DFT results

Calculations on ordered Si<sub>0.5</sub>Ge<sub>0.25</sub>Sn<sub>0.25</sub> (space group P3m1, No. 156) (+0.8% (11-20) biaxial strain) with GFN1-xTB (tight binding) yield a mean atomic volume of 25.0 A^3/atom.
Calculations on Ba2SnRuO6 (space group Fm-3m) with SevenNet-l3i5 (machine-learned potential) yield a mean atomic volume of 14.2 A^3/atom.
With MACE-MPA-0 (machine-learned potential), we obtain for Ti<sub>2</sub>CoNi<sub>3</sub>Si<sub>6</sub> (space group Amm2, No. 38) ([001] axis strained uniaxially by +3%) (remark: doubtful: it relaxed to a cell whose proportions differ from the given one's by over 8%) a mean atomic volume of 13.8 A^3/atom.
With SevenNet-l3i5 (machine-learned potential), we obtain for LiFeP<sub>2</sub>O<sub>7</sub> (space group P2<sub>1</sub>, No. 4) ([001] axis strained uniaxially by -2%) (remark: not the ground state) a mean atomic volume of 12.2 A^3/atom. In the lab, unstrained LiFeP2O7 (P21) shows a volume of 11.60 Å³/atom (diffraction).
With PBEsol, we obtain for TiGeSi (space group Pmc21) a mean atomic volume of 15.1 A^3/atom.
With GFN1-xTB (tight binding), we obtain for ordered Ga<sub>0.75</sub>Al<sub>0.25</sub>N (space group P-43m, No. 215) (-0.8% (001) biaxial strain) a mean atomic volume of 12.6 A^3/atom.
With r2SCAN, we obtain for Li<sub>2</sub>PtGa (space group F-43m, No. 216) a mean atomic volume of 13.6 A^3/atom. In experiments on Li2PtGa (F-43m), the volume is 13.97 Å³/atom (diffraction).
With rigid-ion Morse (force field), we obtain for rutile GeO2 (space group P42/mnm) (at 7.5 GPa) a mean atomic volume of 9.2 A^3/atom. As measured, GeO2 (P42/mnm) at ambient pressure has a volume of 9.26 Å³/atom (diffraction).